Calculations on Mg3ZrN3F (Pm-3m) (temperature: 300) with Boltzmann equation in r2SCAN yield an average lattice thermal conductivity at 300 K (r2SCAN) of 14.4 W/(m·K).

Calculations on Cs2SnAs2 (Ibam) (temperature: 300) with Boltzmann equation in r2SCAN yield an average lattice thermal conductivity at 300 K (r2SCAN) of 0.69 W/(m·K), a r2SCAN BTE phonon thermal conductivity κ_ph in the direction of poorest heat conduction at 300 K of 0.33 W/(m·K), a max/min LTC anisotropy at 300 K (DFT-r2SCAN + BTE) of 3.88, an average phonon linewidth-to-frequency ratio at 300 K from the Boltzmann transport equation with r2SCAN of 4.2 % and a relative coherence contribution to the lattice thermal conductivity at 300 K (BTE, r2SCAN) of 10 %.

With Boltzmann equation in r2SCAN, we obtain for hexagonal Y2O2S (P6_3/mmc) (temperature: 300) an average lattice thermal conductivity at 300 K (r2SCAN) of 13.0 W/(m·K), a r2SCAN BTE phonon thermal conductivity κ_ph in the direction of poorest heat conduction at 300 K of 8.72 W/(m·K), a max/min LTC anisotropy at 300 K (DFT-r2SCAN + BTE) of 1.73, an average phonon linewidth-to-frequency ratio at 300 K from the Boltzmann transport equation with r2SCAN of 1.1 % and a relative coherence contribution to the lattice thermal conductivity at 300 K (BTE, r2SCAN) of 2 %.

With Boltzmann equation in r2SCAN, we obtain for WMoN4 (P-6m2) (temperature: 300) an average lattice thermal conductivity at 300 K (r2SCAN) of 129.8 W/(m·K), a r2SCAN BTE phonon thermal conductivity κ_ph in the direction of poorest heat conduction at 300 K of 96.77 W/(m·K), a max/min LTC anisotropy at 300 K (DFT-r2SCAN + BTE) of 1.51, an average phonon linewidth-to-frequency ratio at 300 K from the Boltzmann transport equation with r2SCAN of 0.2 % and a relative coherence contribution to the lattice thermal conductivity at 300 K (BTE, r2SCAN) of 0.0 %.

With Boltzmann equation in r2SCAN, we obtain for dolomite-type MgCd(CO3)2 (R-3) (temperature: 300) an average lattice thermal conductivity at 300 K (r2SCAN) of 6.37 W/(m·K), a r2SCAN BTE phonon thermal conductivity κ_ph in the direction of poorest heat conduction at 300 K of 5.58 W/(m·K), a max/min LTC anisotropy at 300 K (DFT-r2SCAN + BTE) of 1.21, a mean relative phonon linewidth at 300 K (r2SCAN) of 1.7 % and a relative coherence contribution to the lattice thermal conductivity at 300 K (BTE, r2SCAN) of 5 %.

With Boltzmann equation in r2SCAN, we obtain for monoclinic Si3O4NCl (Cm) (temperature: 300) an average lattice thermal conductivity at 300 K (r2SCAN) of 15.0 W/(m·K).

With Boltzmann equation in r2SCAN, we obtain for monoclinic RuAsTe (P2_1/c) (temperature: 300) an average lattice thermal conductivity at 300 K (r2SCAN) of 22.0 W/(m·K).

Calculations on orthorhombic K2MgTi5O12 (Amm2) (temperature: 300) with Boltzmann equation in r2SCAN yield an average lattice thermal conductivity at 300 K (r2SCAN) of 3.03 W/(m·K), a r2SCAN BTE phonon thermal conductivity κ_ph in the direction of poorest heat conduction at 300 K of 0.96 W/(m·K), a max/min LTC anisotropy at 300 K (DFT-r2SCAN + BTE) of 4.53, an average phonon linewidth-to-frequency ratio at 300 K from the Boltzmann transport equation with r2SCAN of 3.6 % and a relative coherence contribution to the lattice thermal conductivity at 300 K (BTE, r2SCAN) of 19 %.

Calculations on rhombohedral Zn3GaRhO6 (R3m) with Boltzmann equation in r2SCAN yield an average lattice thermal conductivity at 300 K (r2SCAN) of 28.74 W/(m·K).

Calculations on trigonal PbB2O3F2 (P31m) with Boltzmann equation in r2SCAN yield an average lattice thermal conductivity at 300 K (r2SCAN) of 9.22 W/(m·K).

Calculations on Ruddlesden–Popper Ba3Zr2O7 (temperature: 300) with Boltzmann equation in r2SCAN yield an average lattice thermal conductivity at 300 K (r2SCAN) of 3.42 W/(m·K), a r2SCAN BTE phonon thermal conductivity κ_ph in the direction of poorest heat conduction at 300 K of 2.25 W/(m·K), a max/min LTC anisotropy at 300 K (DFT-r2SCAN + BTE) of 1.78, an average phonon linewidth-to-frequency ratio at 300 K from the Boltzmann transport equation with r2SCAN of 4.0 % and a relative coherence contribution to the lattice thermal conductivity at 300 K (BTE, r2SCAN) of 13 %.

With Boltzmann equation in r2SCAN, we obtain for NaLuO2 (R-3m) (temperature: 300) an average lattice thermal conductivity at 300 K (r2SCAN) of 10.9 W/(m·K).

With Boltzmann equation in r2SCAN, we obtain for cubic FeHfTe (F-43m) (temperature: 300) an average lattice thermal conductivity at 300 K (r2SCAN) of 22.2 W/(m·K), a r2SCAN BTE phonon thermal conductivity κ_ph in the direction of poorest heat conduction at 300 K of 22.19 W/(m·K), a max/min LTC anisotropy at 300 K (DFT-r2SCAN + BTE) of 1.00, an average phonon linewidth-to-frequency ratio at 300 K from the Boltzmann transport equation with r2SCAN of 0.5 % and a relative coherence contribution to the lattice thermal conductivity at 300 K (BTE, r2SCAN) of 0.0 %.

With Boltzmann equation in r2SCAN, we obtain for FeTiTe (F-43m) (temperature: 300) an average lattice thermal conductivity at 300 K (r2SCAN) of 25.2 W/(m·K), a r2SCAN BTE phonon thermal conductivity κ_ph in the direction of poorest heat conduction at 300 K of 25.22 W/(m·K), a max/min LTC anisotropy at 300 K (DFT-r2SCAN + BTE) of 1.00, an average phonon linewidth-to-frequency ratio at 300 K from the Boltzmann transport equation with r2SCAN of 0.4 % and a relative coherence contribution to the lattice thermal conductivity at 300 K (BTE, r2SCAN) of 0.0 %.

With Boltzmann equation in r2SCAN, we obtain for Cs2LiVO4 (Cmc21) (temperature: 300) an average lattice thermal conductivity at 300 K (r2SCAN) of 0.99 W/(m·K), a r2SCAN BTE phonon thermal conductivity κ_ph in the direction of poorest heat conduction at 300 K of 0.68 W/(m·K), a max/min LTC anisotropy at 300 K (DFT-r2SCAN + BTE) of 1.98, an average phonon linewidth-to-frequency ratio at 300 K from the Boltzmann transport equation with r2SCAN of 5.3 % and a relative coherence contribution to the lattice thermal conductivity at 300 K (BTE, r2SCAN) of 21 %.

Measurements on LuPO4 (I41/amd) find a thermal conductivity of 11.97 W/(m K) (polycrystal, 98% dense, 293 K, from thermal diffusivity and specific heat). Calculations on zircon-type LuPO4 (I41/amd) (temperature: 300) with Boltzmann equation in r2SCAN yield an average lattice thermal conductivity at 300 K (r2SCAN) of 15.6 W/(m·K), a r2SCAN BTE phonon thermal conductivity κ_ph in the direction of poorest heat conduction at 300 K of 14.17 W/(m·K), a max/min LTC anisotropy at 300 K (DFT-r2SCAN + BTE) of 1.30, an average phonon linewidth-to-frequency ratio at 300 K from the Boltzmann transport equation with r2SCAN of 1.1 % and a relative coherence contribution to the lattice thermal conductivity at 300 K (BTE, r2SCAN) of 2 %.